According to rVV10, triclinic Te₂O₂I₇Br in P1 has an atomic volume of 37.7 Å3/atom.

According to GGA-PBEsol, tetragonal La₂GaSi₂ (lanthanum gallium silicide) in P4/mbm has an atomic volume of 23.1 Å3/atom.

According to r2SCAN+rVV10, fluorite-type cobalt disilicide in Fm3̄m has an atomic volume of 12.5 Å3/atom. In experiments on it, the volume is 12.87 Å³/atom (diffraction).

According to r²SCAN, monoclinic AlTaSe₄ (aluminum tantalum selenide) in P2/c has an atomic volume of 22.7 Å3/atom.

At the MACE-MPA-0 (machine-learned potential) level, tetragonal intermetallic TiPtHg in P4/nmm shows an atomic volume of 18.2 Å3/atom.

According to r²SCAN, orthorhombic LuRu₂RhB₂ (lutetium ruthenium rhodium boride) in Cmmm has an atomic volume of 12.8 Å3/atom.

At the GGA-PBEsol level, tetragonal intermetallic MgGa₃ in P4/mmm shows an atomic volume of 17.7 Å3/atom.

At the HISS level, Zr2AgIn in Pmmm shows an atomic volume of 20.9 Å3/atom.

According to PET-MAD-S 1.6 (machine-learned potential), orthorhombic dimagnesium silicate in Cmc2₁ (at 5 GPa) has an atomic volume of 8.4 Å3/atom. Measurements on Mg2SiO4 (Pnma) at ambient pressure find a volume of 10.34 Å³/atom (diffraction).

According to HSE, monoclinic intermetallic Ir₂Cu₂Pd in C2/m has an atomic volume of 13.5 Å3/atom.

According to r2SCAN+D3(BJ), tetragonal ordered ZnS₀.₈Te₀.₂ in I4̄m2 has an atomic volume of 20.9 Å3/atom.

At the GGA-PBEsol level, rhombohedral intermetallic NiCu₂In₄ in R3̄m shows an atomic volume of 18.9 Å3/atom.

According to BEEF-vdW, hexagonal intermetallic Ni₃In₂Bi in P6̄m2 has an atomic volume of 18.9 Å3/atom.

According to PET-OMat-S (machine-learned potential), Hf4NbWAl6 in C2/m has an atomic volume of 17.9 Å3/atom.

At the GGA-PBEsol level, hexagonal SnFe₃Ge₂ (tin iron germanide) in P6/mmm shows an atomic volume of 14.6 Å3/atom.

According to r²SCAN, K2LiGaF6 in Fm-3m has an atomic volume of 12.4 Å3/atom.

At the r2SCAN+D3(BJ) level, rhombohedral SnBiSe₃ (tin bismuth selenide) in R3̄ shows an atomic volume of 29.4 Å3/atom.

At the LDA level, MgCd2Zn2O5 in R3m (+2% biaxial strain in the (10-10) plane) shows an atomic volume of 13.3 Å3/atom.

According to MACE-MPA-0 (machine-learned potential), orthorhombic Ga₄Al₂N₃P₃ in C222 has an atomic volume of 15.6 Å3/atom.

According to GGA-PBEsol, Zr3TaC2N2 in R-3m (+3% biaxial strain in the (0001) plane) has an atomic volume of 12.2 Å3/atom.

At the SevenNet-l3i5 (machine-learned potential) level, hexagonal intermetallic SrAu₂Al₃ in P6/mmm shows an atomic volume of 20.7 Å3/atom.

According to AM05, monoclinic Sn₃Pb₃S₂Se₄ in C2 (+1% biaxial strain in the (010) plane) has an atomic volume of 26.8 Å3/atom.

At the r²SCAN level, tetragonal BaZn₂AgGe (barium zinc silver germanide) in I4mm shows an atomic volume of 22.3 Å3/atom.

According to r²SCAN, hcp metallic rhodium (at 12 GPa) has an atomic volume of 13.2 Å3/atom. Measurements on Rh (Fm-3m) at ambient pressure find a volume of 13.75 Å³/atom (diffraction).